First-principles data

| Compound | Space group | Method | Remark | Result | measured |
|---|---|---|---|---|---|
| luzonite-type InGa₃P₄ | - | GFN1-xTB (tight binding) | - | G_Hill 32.32 GPa; polycrystalline Young's modulus (Hill) 84.38 GPa; maximum zone-centre vibrational frequency of the computational cell 337.9 cm⁻¹; ΔE_mix vs. F4̄3m InP and F4̄3m GaP -97.54 meV atom⁻¹; ν (Hill average) 0.305; estimated Vickers hardness (empirical correlation) 4.880 GPa | - |
| CsKCl2 | P4/mmm | PBE+D3(BJ) | - | G_Hill 11.07 GPa; polycrystalline Young's modulus (Hill) 27.85 GPa; ν (Hill average) 0.258; aggregate compressional wave velocity VP 3.275 km/s; vt (polycrystal) 1.871 km/s; elastic Debye temperature θD 195.2 K | - |
| galena (PbS) | #225 | r2SCAN | - | G_Hill 32.86 GPa; polycrystalline Young's modulus (Hill) 83.39 GPa; elastic constant C11 143.3 GPa; elastic constant C12 18.57 GPa; elastic constant C44 20.76 GPa; ν (Hill average) 0.269 | shear modulus 33 GPa (cubic, polycrystal, 293 K, isotropic average from single-crystal data), Young's modulus 68.95 GPa (polycrystal, resonant ultrasound spectroscopy), C11 127 GPa (galena, single crystal, 298 K), C12 29.8 GPa (300 K), C44 25 GPa (single crystal), Poisson's ratio 0.27 (295 K, Voigt-Reuss-Hill average of measured elastic constants) |
| Pb₄S₂SeTe | #160 | PET-OMAD-S (machine-learned potential) | - | G_Hill 24.09 GPa; polycrystalline Young's modulus (Hill) 62.03 GPa; elastic constant C11 79.45 GPa; elastic constant C12 25.76 GPa; elastic constant C13 40.47 GPa; elastic constant C33 65.13 GPa | - |
| NaLiAg₈Cl₁₀ | #2 | MACE-MPA-0 (machine-learned potential) | - | G_Hill 5.93 GPa; polycrystalline Young's modulus (Hill) 16.87 GPa; maximum zone-centre vibrational frequency of the computational cell 197.1 cm⁻¹; ΔE_mix vs. C2/m NaAg₄Cl₅ and C2/m LiAg₄Cl₅ 0.589 meV atom⁻¹; ν (Hill average) 0.421; aggregate compressional wave velocity VP 3.045 km/s | - |
| W2NbVO8 | Cmm2 | MACE-MPA-0 (machine-learned potential) | doubtful: it relaxed to a cell whose proportions differ from the given one's by over 8% | G_Hill 64.67 GPa; polycrystalline Young's modulus (Hill) 173.8 GPa; maximum zone-centre vibrational frequency of the computational cell 712.8 cm⁻¹; ν (Hill average) 0.344; aggregate compressional wave velocity VP 6.057 km/s; vt (polycrystal) 2.956 km/s | - |
| In3Al3AsP5 | Cm | PET-OMAD-S (machine-learned potential) | - | G_Hill 33.67 GPa; polycrystalline Young's modulus (Hill) 87.18 GPa; maximum zone-centre vibrational frequency of the computational cell 432.3 cm⁻¹; ΔE_mix vs. Cm InAlAs₂ and Cm InAlP₂ 3.005 meV atom⁻¹; ν (Hill average) 0.294; estimated Vickers hardness (empirical correlation) 5.085 GPa | - |
| AgGaTe2 | I-42d | PBEsol | - | G_Hill 18.12 GPa; polycrystalline Young's modulus (Hill) 48.41 GPa; elastic constant C11 65.70 GPa; elastic constant C12 41.68 GPa; elastic constant C13 41.49 GPa; elastic constant C33 61.97 GPa | - |
| InGa₂Al₂N₅ | #8 | PET-OMat-S+D3(BJ) (machine-learned potential) | - | G_Hill 98.06 GPa; polycrystalline Young's modulus (Hill) 247.3 GPa; maximum zone-centre vibrational frequency of the computational cell 717.1 cm⁻¹; ΔE_mix vs. Cm Ga₃Al₂N₅ and Cm In₃Al₂N₅ 13.47 meV atom⁻¹; ν (Hill average) 0.261; estimated Vickers hardness (empirical correlation) 14.81 GPa | - |
| Ba₃CaTi₄O₁₂ | #229 | r2SCAN | - | G_Hill 111.7 GPa; polycrystalline Young's modulus (Hill) 278.6 GPa; maximum zone-centre vibrational frequency of the computational cell 747.9 cm⁻¹ | - |
| Ta₂W₂Mo | #107 | PET-MAD-S 1.6 (machine-learned potential) | - | G_Hill 77.68 GPa; polycrystalline Young's modulus (Hill) 204.8 GPa; elastic constant C11 290.6 GPa; elastic constant C12 137.4 GPa; elastic constant C13 137.9 GPa; elastic constant C33 279.6 GPa | - |
| antifluorite K₂Se | - | LDA | - | G_Hill 8.87 GPa; polycrystalline Young's modulus (Hill) 23.38 GPa; elastic constant C11 35.42 GPa; elastic constant C12 14.27 GPa; elastic constant C44 7.88 GPa | - |
| Ca2TiMn2O8 | C2/m | PBEsol | - | G_Hill 61.47 GPa; polycrystalline Young's modulus (Hill) 161.4 GPa; maximum zone-centre vibrational frequency of the computational cell 682.8 cm⁻¹; largest atomic spin magnetic moment 2.344 Bohr magnetons; ΔE_mix vs. C2/m Ca₂Mn₃O₈ and C2/m Ca₂Ti₃O₈ 20.62 meV atom⁻¹; ν (Hill average) 0.312 | - |
| PtFeCo₅Ni | #71 | EAM (force field) | - | G_Hill 55.52 GPa; polycrystalline Young's modulus (Hill) 151.0 GPa; maximum zone-centre vibrational frequency of the computational cell 307.2 cm⁻¹; ΔE_mix vs. Fm3̄m PtFeNi₆ and Fm3̄m PtFeCo₆ 0.771 meV atom⁻¹ | - |
| rock-salt PbSe | #225 | PET-OMat-S (machine-learned potential) | - | G_Hill 22.38 GPa; polycrystalline Young's modulus (Hill) 57.11 GPa; elastic constant C11 105.9 GPa; elastic constant C12 10.76 GPa; elastic constant C44 12.78 GPa; ν (Hill average) 0.276 | shear modulus 25.4 GPa, Young's modulus 64.3 GPa (polycrystal, resonant ultrasound spectroscopy), C11 123.7 GPa (300 K), C12 19.7 GPa (rock salt, 77.4 K), C44 15.91 GPa (298 K), Poisson's ratio 0.291 (isotropic average of measured elastic constants) |
| ZnCdO₂ | #115 | SevenNet-0 (machine-learned potential) | - | G_Hill 27.59 GPa; polycrystalline Young's modulus (Hill) 76.52 GPa; ν (Hill average) 0.387; aggregate compressional wave velocity VP 5.001 km/s; vt (polycrystal) 2.150 km/s; elastic Debye temperature θD 296.0 K | - |
| Cu2AlInSe4 | I-4 | PBE | - | G_Hill 24.62 GPa; polycrystalline Young's modulus (Hill) 64.73 GPa; ΔE_mix vs. I4̄2d CuInSe₂ and I4̄2d CuAlSe₂ 4.661 meV atom⁻¹; ν (Hill average) 0.315; aggregate compressional wave velocity VP 4.222 km/s; vt (polycrystal) 2.196 km/s | - |
| Mo₇RuN₈ | #164 | PET-OMat-S (machine-learned potential) | - | G_Hill 162.0 GPa; polycrystalline Young's modulus (Hill) 419.1 GPa; elastic constant C11 550.5 GPa; elastic constant C12 223.4 GPa; elastic constant C13 207.2 GPa; elastic constant C33 681.5 GPa | - |
| Si | - | PBE | - | G_Hill 65.35 GPa; polycrystalline Young's modulus (Hill) 157.1 GPa; elastic constant C11 155.3 GPa; elastic constant C12 54.25 GPa; elastic constant C44 77.62 GPa; ν (Hill average) 0.202 | shear modulus 65.97 GPa (298 K), Young's modulus 162 GPa, C11 165.64 GPa (diamond, single crystal), C12 64 GPa (single crystal, 300 K), C44 80 GPa (single crystal, 300 K), Poisson's ratio 0.28 (cubic) |
| W₄GaS₈ | #216 | PET-OMat-S (machine-learned potential) | - | G_Hill 40.24 GPa; polycrystalline Young's modulus (Hill) 104.7 GPa; elastic constant C11 136.0 GPa; elastic constant C12 63.64 GPa; elastic constant C44 43.22 GPa | - |
| In₂AlPAs₂ | #8 | PET-OMAD-S+D3(BJ) (machine-learned potential) | - | G_Hill 28.81 GPa; polycrystalline Young's modulus (Hill) 75.57 GPa; ν (Hill average) 0.311; estimated Vickers hardness (empirical correlation) 4.350 GPa | - |
| Ba₂RuSnO₆ | #225 | MACE-MPA-0 (machine-learned potential) | - | G_Hill 69.10 GPa; polycrystalline Young's modulus (Hill) 176.0 GPa; maximum zone-centre vibrational frequency of the computational cell 640.3 cm⁻¹; ν (Hill average) 0.273; aggregate compressional wave velocity VP 5.667 km/s; vt (polycrystal) 3.165 km/s | - |
| Ga₁₃C₂ | #166 | PET-MAD-S 1.6 (machine-learned potential) | - | G_Hill 36.60 GPa; polycrystalline Young's modulus (Hill) 93.48 GPa; elastic constant C11 120.5 GPa; elastic constant C12 42.64 GPa; elastic constant C13 41.05 GPa; elastic constant C33 139.2 GPa | - |
| Pb2Sb3AsO12 | P312 | SevenNet-l3i5 (machine-learned potential) | - | G_Hill 42.61 GPa; polycrystalline Young's modulus (Hill) 111.2 GPa; maximum zone-centre vibrational frequency of the computational cell 655.9 cm⁻¹; ν (Hill average) 0.305; aggregate compressional wave velocity VP 4.817 km/s; vt (polycrystal) 2.553 km/s | - |
| InB₂N₃ | #8 | PET-MAD-S 1.6 (machine-learned potential) | - | G_Hill 78.54 GPa; polycrystalline Young's modulus (Hill) 199.6 GPa; maximum zone-centre vibrational frequency of the computational cell 1310 cm⁻¹ | - |
| LiAg₃O₂ | #166 | PBE | - | G_Hill 6.62 GPa; polycrystalline Young's modulus (Hill) 19.21 GPa; elastic constant C11 72.40 GPa; elastic constant C12 61.29 GPa; elastic constant C13 59.90 GPa; elastic constant C33 85.02 GPa | - |
| In₉Al₂GaN₁₂ | #157 | GFN1-xTB (tight binding) | - | G_Hill 30.68 GPa; polycrystalline Young's modulus (Hill) 81.71 GPa; maximum zone-centre vibrational frequency of the computational cell 496.3 cm⁻¹; ΔE_mix vs. P3m1 In₃AlN₄ and P3m1 In₃GaN₄ -7.632 meV atom⁻¹ | - |
| Co₂CuAg | #187 | MACE-MPA-0 (machine-learned potential) | - | G_Hill 53.16 GPa; polycrystalline Young's modulus (Hill) 142.4 GPa; elastic constant C11 258.1 GPa; elastic constant C12 155.5 GPa; elastic constant C13 73.72 GPa; elastic constant C33 229.0 GPa | - |
| Cd2HgZnS2Se2 | Aem2 | Stillinger-Weber (force field) | - | G_Hill 31.60 GPa; polycrystalline Young's modulus (Hill) 81.30 GPa; maximum zone-centre vibrational frequency of the computational cell 419.2 cm⁻¹; ΔE_mix vs. Pmm2 Cd₃ZnS₂Se₂ and Pmm2 Hg₃ZnS₂Se₂ -0.241 meV atom⁻¹; ν (Hill average) 0.286; aggregate compressional wave velocity VP 4.225 km/s | - |
| GaAlPSb | #160 | PET-OMat-S (machine-learned potential) | - | G_Hill 30.99 GPa; polycrystalline Young's modulus (Hill) 78.50 GPa; elastic constant C11 97.92 GPa; elastic constant C12 33.13 GPa; elastic constant C13 31.30 GPa; elastic constant C33 118.3 GPa | - |
| InPbI₃ | #63 | PET-OMAD-S (machine-learned potential) | - | G_Hill 5.70 GPa; polycrystalline Young's modulus (Hill) 15.55 GPa; maximum zone-centre vibrational frequency of the computational cell 101.5 cm⁻¹; ν (Hill average) 0.363; aggregate compressional wave velocity VP 2.109 km/s; vt (polycrystal) 0.978 km/s | - |
| In₄AlP₂As₃ | #8 | PET-OMAD-S (machine-learned potential) | - | G_Hill 28.44 GPa; polycrystalline Young's modulus (Hill) 73.82 GPa; ν (Hill average) 0.298; estimated Vickers hardness (empirical correlation) 4.294 GPa; aggregate compressional wave velocity VP 4.465 km/s; vt (polycrystal) 2.396 km/s | - |